* monoclinic platinum cobalt germanide (PtCo<sub>3</sub>Ge<sub>4</sub>) (No. 6): DFT-PBEsol volume 13.6 Å³ per atom
* monoclinic Ta<sub>2</sub>Re<sub>3</sub>W<sub>2</sub> intermetallic (No. 8): DFT-PBEsol volume 15.7 Å³ per atom
* delafossite AgInO2 (R-3m): DFT-PBEsol volume 14.7 Å³ per atom [measured: volume 14.63 Å³/atom (diffraction)]
* monoclinic ordered Si<sub>0.5</sub>Ge<sub>0.5</sub>S (No. 8): r2SCAN+D3(BJ) volume 22.9 Å³ per atom